Calculated properties

PBEsol run on InGa₄Al₃Sb₆As₂ [Pm, #6] finished: ΔEf = -0.15 eV atom⁻¹
r²SCAN run on GaAl₃P₄ [Cc, #9] finished: ΔEf = -0.69 eV atom⁻¹
PBE run on TiNiAl2 [I4/mmm] finished: ΔEf = -0.32 eV atom⁻¹
r²SCAN run on W₂MoReS₈, 2D sheet (remark: doubtful: it includes the strain energy of another functional's geometry) finished: ΔEf = -0.77 eV atom⁻¹
MACE-MPA-0 (machine-learned potential) run on Co₂FeSi [Fm-3m, #225] finished: ΔEf = -0.35 eV atom⁻¹; vs expt.: formation enthalpy = -154 kJ/mol (powder, 298 K, high-temperature direct synthesis calorimetry)
LDA run on In₃AlTe₄ [Cmcm, #63] (remark: doubtful: it includes the strain energy of another functional's geometry) finished: ΔEf = -0.25 eV atom⁻¹
PET-OMAD-S (machine-learned potential) run on Ge₁₁Si [P3m1, #156] finished: ΔEf = 0.00 eV atom⁻¹
WC run on zircon-type calcium chromate finished: ΔEf = -2.53 eV atom⁻¹; vs expt.: formation enthalpy = -1379 kJ/mol (tetragonal)
r²SCAN run on NaCl-type rubidium bromide (remark: doubtful: it includes the strain energy of another functional's geometry) finished: ΔEf = -2.09 eV atom⁻¹; vs expt.: formation enthalpy = -391.2 kJ/mol, or -2.027 eV/atom (298 K, thermochemical tables)
PET-MAD-S 1.6 (machine-learned potential) run on In₃GaN₄ [Pm, #6] finished: ΔEf = -0.22 eV atom⁻¹
r²SCAN run on Sr3Si6N2O12 [P-3] finished: ΔEf = -2.94 eV atom⁻¹
PBE run on Sc₂InAlN₄ [Cm, #8] finished: ΔEf = -1.07 eV atom⁻¹
rev-vdW-DF2 run on HfSn₂S₅Se [Cm, #8] finished: ΔEf = -0.83 eV atom⁻¹
WC run on In5PAs4 [R3m] (remark: doubtful: it includes the strain energy of another functional's geometry) finished: ΔEf = -0.21 eV atom⁻¹
r²SCAN+D3(BJ) run on Hf₂Sn₂S₃Te₃Se₂ [Pm, #6] finished: ΔEf = -0.85 eV atom⁻¹
PBE run on MnCoAlIn [Imma] finished: ΔEf = 0.02 eV atom⁻¹
PET-MAD-S 1.6 (machine-learned potential) run on HgZn2SeTe2 [P3m1] finished: ΔEf = -0.48 eV atom⁻¹
r²SCAN run on La₃Sn₇ [Cmmm, #65] finished: ΔEf = -0.67 eV atom⁻¹
r²SCAN run on defect stannite zinc thiogallate finished: ΔEf = -0.89 eV atom⁻¹
PET-MAD-S 1.6 (machine-learned potential) run on Pb₂SeTe [Cm, #8] finished: ΔEf = -0.60 eV atom⁻¹
PET-OMat-S+D3(BJ) (machine-learned potential) run on In3Ga2As3Sb2 [R3m] finished: ΔEf = -0.11 eV atom⁻¹
r²SCAN run on CsKSe3 [Cmc21] (remark: doubtful: it includes the strain energy of another functional's geometry) finished: ΔEf = -0.97 eV atom⁻¹
PBEsol run on Ni6Ge2P [P-62m] finished: ΔEf = -0.47 eV atom⁻¹
PET-MAD-S 1.6 (machine-learned potential) run on In2Ga2Sb3P [R3m] finished: ΔEf = -0.18 eV atom⁻¹
PBEsol run on TaNb₂C₃ [Immm, #71] (remark: doubtful: it includes the strain energy of another functional's geometry) finished: ΔEf = -0.70 eV atom⁻¹
PBEsol run on Ti₄Ni₃PtSi₄ [P-43m, #215] (remark: doubtful: it includes the strain energy of another functional's geometry) finished: ΔEf = -0.84 eV atom⁻¹
SevenNet-l3i5+D3(BJ) (machine-learned potential) run on SnSiGe₂O₈ [Immm, #71] finished: ΔEf = -1.90 eV atom⁻¹
PBEsol run on Cd₂Zn₂SnGe₃O₁₂ [R3, #146] finished: ΔEf = -1.58 eV atom⁻¹
rev-vdW-DF2 run on HfZrTaSe₆ [P312, #149], 2D sheet, 1 monolayer (remark: doubtful: it includes the strain energy of another functional's geometry) finished: ΔEf = -1.06 eV atom⁻¹
PBE run on Ta₂WSi₆ [C222, #21] finished: ΔEf = -0.40 eV atom⁻¹
PET-OMAD-S (machine-learned potential) run on Sb₂AsS₂ [C2/m, #12] finished: ΔEf = -0.19 eV atom⁻¹
r²SCAN+D3(BJ) run on GaAlTe₂ [P3m1, #156], 2D sheet, 1 monolayer finished: ΔEf = -0.38 eV atom⁻¹